First-principles data

DFT (PBE) predicts that HgPbSSe (space group P3m1) (under an applied pressure of 2 GPa) has a cell parameter a of 4.362 Å, a c-axis length of 23.27 Å, a calculated density of 6.740 g/cm3, an average nearest-neighbor distance of 2.692 Å and a Hg-site bond length averaged over the 4 nearest neighbours of 2.659 Å.

r2SCAN meta-GGA gives ScBi2GaO6 (space group R-3) (-2% biaxial strain in the (0001) plane) a conduction-band effective mass of 0.44 mₑ.

PET-OMAD-S (machine-learned potential) predicts that W2CuO6 (space group Fm-3m) has a polycrystalline longitudinal sound velocity of 6.794 km/s, a transverse elastic wave velocity in the polycrystal of 3.443 km/s and a Debye temperature derived from elastic moduli of 495.0 K.

DFT (PBEsol) predicts that GeHfO4 (space group P-6m2) has a calculated E_g of 4.45 eV.

MACE-MPA-0 (machine-learned potential) predicts that hexagonal diamond Si (space group P63/mmc) (+4.5% biaxial strain in the (0001) plane, other dimensions held) has a lowest zone-center optical phonon frequency (negative if imaginary) of 158.7 1/cm.

PBE+U gives RbFeBO3 (space group P212121) a formation energy of -2.24 eV atom⁻¹.

MACE-MPA-0 (machine-learned potential) gives Ta8C3N5 (space group Pmm2) (Pmm2-ordered, unlike-pair fraction 46%) a formation energy of -0.86 eV atom⁻¹.

PET-MAD-S 1.6 (machine-learned potential) gives NbNaS2 (space group P63/mmc) (-2.25% biaxial strain parallel to (0001)) (remark: without LO-TO splitting) a highest-frequency Γ mode without LO–TO splitting of 410 1/cm.

DFT (PBEsol) predicts that AlGa6P3As4 (space group R3m) has a reciprocal of the direction-averaged inverse hole effective mass of 0.165 mₑ.

DFT (PBEsol) predicts that lithium niobate (LiNbO3) (space group Pna21) (under biaxial strain of +2.4% in the (001) plane, other dimensions fixed) has a conduction-band effective mass of 0.74 mₑ.

As measured, unstrained MgCl2 (P-3m1) has a = 3.641, c = 5.927 Å (diffraction). As measured, unstrained MgCl2 (hexagonal, R-3m) has a density of 2.325 g/cm³ (observed). r2SCAN+D3(BJ) gives beta-magnesium chloride (+0.5% biaxial strain parallel to (0001)) a cell parameter a of 3.638 Å, a calculated density of 2.374 g/cm3, an average nearest-neighbor distance of 2.502 Å, a shortest Cl–neighbor distance in the first coordination shell of 2.502 Å, a longest Cl–neighbour distance in the first coordination sphere of 2.502 Å and an out-of-plane strain ε_⊥ for the (0001) orientation of -0.294 %.

DFT (PBEsol) gives BiCu2Sn (space group Pmmn) a V/N of 20.5 Å3/atom.

Experiment gives NaNO3 (R-3c) at ambient pressure a volume of 12.48 Å³/atom (293 K, diffraction). PET-OMat-S (machine-learned potential) predicts that nitratine (sodium nitrate) (space group R-3c) (under an applied pressure of 2 GPa) has a V/N of 12.2 Å3/atom.

PW91 gives NbLiBr6 (space group R-3) a formation energy of -1.14 eV atom⁻¹.

r2SCAN meta-GGA predicts that Ga3Ti2Hf3 (space group P63/mcm) (-1.2% biaxial strain parallel to (0001)) has a calculated E_g of 0.00 eV.

DFT (PBEsol) gives RuWO4 (space group Cmmm) (under an applied pressure of 8 GPa) a cell parameter a of 6.709 Å, a length of lattice vector b of 6.779 Å, a c-axis length of 2.748 Å, a calculated density of 9.270 g/cm3, an average nearest-neighbor distance of 1.936 Å and a Ru-site bond length averaged over the 6 nearest neighbours of 1.985 Å.

DFT (PBEsol) gives manganese selenide (MnSe) (space group I-4m2) (+2% biaxial strain parallel to (110)) a largest on-site spin moment of 3.789 Bohr magnetons.

DFT (PBEsol) predicts that spinel V2LiO4 (initial structure: Imma) (remark: doubtful: it includes the strain energy of another functional's geometry) has a relative total energy (P21/m phase taken as zero) of -47.28 meV atom⁻¹.

DFT (PBE) predicts that SnMg2GeN4 (space group Pc) (uniaxial [001] strain of -2%) has a calculated E_g of 2.00 eV.

DFT (PBEsol) gives Cu2S (space group P43212) (-1% uniaxial strain along [110]) (remark: without LO-TO splitting) a highest-frequency Γ mode without LO–TO splitting of 342 1/cm.

PET-OMat-S (machine-learned potential) gives NiCoB2 (space group Pmn21) a bulk modulus K of 276 GPa.

DFT (PBE) gives Sn4Ge3 (space group C2/m) (under an applied pressure of 8 GPa) a V/N of 22.5 Å3/atom.

rigid-ion Morse (force field) predicts that BST50 (BaSrTi2O6) (space group Pm) (under biaxial strain of +2.4% in the (100) plane, other dimensions fixed) (remark: doubtful) has a ΔE vs. the undeformed cell of 15.03 meV atom⁻¹ and a mean in-plane stress σ_∥ (positive = tensile) of 7.549 GPa.

PET-OMat-S (machine-learned potential) gives Pt2NCl (space group P42) (+0.5% biaxial strain parallel to (001)) a V/N of 21.4 Å3/atom.

DFT (PBEsol) predicts that TiTaC2 (space group Pmmn) has a lowest zone-center optical phonon frequency (negative if imaginary) of 132.0 1/cm.

Tersoff (force field) predicts that Ge3Si (space group P63mc) (+4.5% [0001]/[1-100] shear strain) has a ΔE vs. the undeformed cell of 7.205 meV atom⁻¹ and a τ of 2.321 GPa.

DFT (PBE) gives Cd3Pd (space group Pm-3m) (remark: without LO-TO splitting) a highest-frequency Γ mode without LO–TO splitting of 147 1/cm.

HSE06 hybrid DFT predicts that Mn2SSe (space group C222) has a total magnetic moment per atom of 0.00 Bohr magnetons per atom.

DFT (PBE) predicts that NbTaLu2O8 (space group C2) (remark: doubtful) has a conduction-band effective mass of 3.07 mₑ.

DFT (PBEsol) predicts that Mn2Na2PAs (space group P4mm) ((001)-layered antiferromagnetic order) has a density of states within about 0.4 eV of the Fermi energy of 0.555 states/eV per atom, a largest on-site spin moment of 1.615 Bohr magnetons and a ΔE vs. FM start of -12.40 meV per Mn atom.

HSE06@PBE predicts that In2AlN3 (space group P3m1) has a calculated direct band gap of 1.225 eV.

PET-OMAD-S (machine-learned potential) gives AlNi2As (space group Pmn21) (under biaxial strain of +1.6% in the (001) plane, other dimensions fixed) a ΔE vs. the undeformed cell of 6.653 meV atom⁻¹ and a mean in-plane stress σ_∥ (positive = tensile) of 4.952 GPa.